Calculated properties

Li2CaBeAl2N4 [No. 7] by HSEsol → computed min. direct gap 4.27 eV, mass per unit volume 2.88 g/cm³, energy relative to the most stable decomposition products 115 meV per atom
NaLa3GeTe3 [No. 214] by DFT-HSE06 → computed min. direct gap 0.52 eV, computed band gap with SOC 0.37 eV
monoclinic strontium metaniobate by DFT-r2SCAN → computed min. direct gap 3.53 eV [measured: band gap = 4.18 eV (powder, UV-vis diffuse reflectance absorption edge)]
Cs2NiSb2 [No. 63] by DFT-r2SCAN → computed min. direct gap 0.69 eV
KCuHfTe2S [Cmcm] by DFT-HSE06 → computed min. direct gap 0.54 eV, computed band gap with SOC 0.43 eV
Zr6SiBr8Cl4 [No. 2] by DFT-r2SCAN → computed min. direct gap 0.29 eV
Mg7Ti10N18 [No. 5] by DFT-HSE06 → computed min. direct gap 1.80 eV
sodium hexathiohypodiphosphate (Na4P2S6) [No. 12] by DFT-HSE06 → computed min. direct gap 4.20 eV
δ-strontium metasilicate by DFT-HSE06 → computed min. direct gap 6.19 eV
germanium monosulfide (GeS) [No. 186] by DFT-HSE06 → computed min. direct gap 0.78 eV [measured: GeS (Pnma): smallest direct gap = 1.6 eV (single crystal, room-temperature absorption)]
RbAgGaAlS4 [No. 15] by r2SCANh → computed min. direct gap 2.95 eV, mass per unit volume 3.60 g/cm³
ThTe2 [Pnma] by DFT-HSE06 → computed min. direct gap 1.95 eV, computed band gap with SOC 1.68 eV
Sr3SnSeS3 [No. 160] by DFT-HSE06 → computed min. direct gap 1.70 eV, computed band gap with SOC 1.59 eV
KTl3Cr2V2Cl10F2 [No. 1] by DFT-HSE06 → computed min. direct gap 2.59 eV, computed band gap with SOC 2.56 eV
β-iron disilicide by DFT-HSE06 → computed min. direct gap 1.69 eV [measured: smallest direct gap = 0.85 eV (β, 298 K, optical measurements)]
LiGaGeSe4 [No. 82] by DFT-HSE06 → computed min. direct gap 2.93 eV, computed band gap with SOC 2.72 eV